Computed values

CAM-B3LYP gives Br2 F1 La1 in P6_3/mmc, no. 194 a computed VBM–CBM gap of 8.07 eV.

HISS+SOC predicts that As5 B1 Ga3 In1 in Cm, no. 8 has a computed VBM–CBM gap of 1.27 eV.

AM05 predicts that Nb3CrRu4 in Im-3m has a computed VBM–CBM gap of 0.00 eV.

HSE06 hybrid DFT predicts that Co3RuGeSi3 in R3 has a computed VBM–CBM gap of 0.00 eV.

HSE06 hybrid DFT predicts that CdSb-type zinc monoarsenide (at 16 GPa) has a computed VBM–CBM gap of 0.75 eV. Experimentally, ZnAs (Pbca) at ambient pressure has a band gap of 0.9 eV (diffuse reflectance).

r2SCAN meta-GGA predicts that GeS2 in P41212 has a computed VBM–CBM gap of 2.11 eV. In the lab, GeS2 (amorphous) shows an optical gap of 3.07 eV (298 K, Tauc gap).

PBEsol+D3(BJ) predicts that As1 Rb1 Te2 in R3m, no. 160 has a computed VBM–CBM gap of 0.83 eV.

DFT (PBEsol) gives HfPdCuIn in F-43m (+3% biaxial strain in the (110) plane) a computed VBM–CBM gap of 0.00 eV.

HSE06 hybrid DFT predicts that WS3 (tungsten(VI) sulfide) in P2_1/c, no. 14 has a computed VBM–CBM gap of 1.46 eV.

N12 predicts that RbKNaTaSe4 in I-4 has a computed VBM–CBM gap of 2.17 eV.

DD-RSH-CAM+SOC gives SrF2 (strontium difluoride) in P-62m, no. 189 a computed VBM–CBM gap of 12.87 eV.

HSE06 hybrid DFT gives C1 N4 Na4 Si1 in C2/m, no. 12 a computed VBM–CBM gap of 2.20 eV.

SCAN gives Al1 B1 N1 P1 in Pmc2_1, no. 26 (+3% biaxial strain in the (100) plane) a computed VBM–CBM gap of 0.96 eV.

HSE06 hybrid DFT gives Al1 Cl2 F4 Tl1 in C2/m, no. 12 a computed VBM–CBM gap of 2.95 eV.

HISS predicts that In2 Nb5 V1 in I4/mmm, no. 139 has a computed VBM–CBM gap of 0.00 eV.

PBE0-1/3+SOC gives ordered MgSe0.5Te0.5 in I-42d, no. 122 (+2.4% biaxial strain in the (001) plane) a computed VBM–CBM gap of 4.08 eV.

r2SCAN meta-GGA gives C1 Ge1 Si2 in P3m1, no. 156 (+2.4% biaxial strain in the (0001) plane) a computed VBM–CBM gap of 0.00 eV.

HSE06 hybrid DFT predicts that Cl4 Ga1 Se1 Ta1 in C2, no. 5 (-1% uniaxial strain along [100]) has a computed VBM–CBM gap of 2.47 eV.

rev-vdW-DF2 gives SiGeS2Se2 in Imma a computed VBM–CBM gap of 1.11 eV.

rev-vdW-DF2 predicts that Pt1 S2 Se2 Sn1 in P-3m1, no. 164 (+2% biaxial strain in the (0001) plane, other dimensions held) has a computed VBM–CBM gap of 0.00 eV.

MVS gives Hg4 Pb1 Te5 in Imm2, no. 44 a computed VBM–CBM gap of 1.38 eV.

optB86b-vdW predicts that C2 Co1 N2 S1 Se1 in Cm, no. 8 has a computed VBM–CBM gap of 0.00 eV.

HSE06 hybrid DFT predicts that Bi1 Cd1 I1 S2 in C2/m, no. 12 has a computed VBM–CBM gap of 2.29 eV.

optB88-vdW gives N3Cl (chlorine azide) in Cmc2_1, no. 36 (at 8 GPa) a computed VBM–CBM gap of 1.93 eV.

r²SCAN+D3(BJ)-ATM gives N1 Sb1 Sr1 in P2_1/m, no. 11 a computed VBM–CBM gap of 0.00 eV.

DD-RSH-CAM predicts that ordered Sc0.5In0.5N in P3m1, no. 156 (at 4 GPa) has a computed VBM–CBM gap of 2.69 eV.

M06-SX gives In2SnTe in I-42d a computed VBM–CBM gap of 0.38 eV.

DFT-LDA predicts that Cr6MnCoSn4 in I4mm has a computed VBM–CBM gap of 0.00 eV.

DFT (PBEsol) gives O6 Sc1 Sr2 Ta1 in I4/m, no. 87 a computed VBM–CBM gap of 3.49 eV.

DFT-LDA predicts that Cd1 Hg1 Se3 Zn1 in Imm2, no. 44 has a computed VBM–CBM gap of 0.00 eV.

HSE06 hybrid DFT predicts that alpha-AgGaO2 in R-3m has a computed VBM–CBM gap of 2.03 eV. In the lab, it shows a band gap of 2.38 eV (α, delafossite).

DFT (PBEsol) gives Bi3 Pd1 Zr2 in P-4m2, no. 115 (on the lattice of Zr2PdSb3) a computed VBM–CBM gap of 0.00 eV.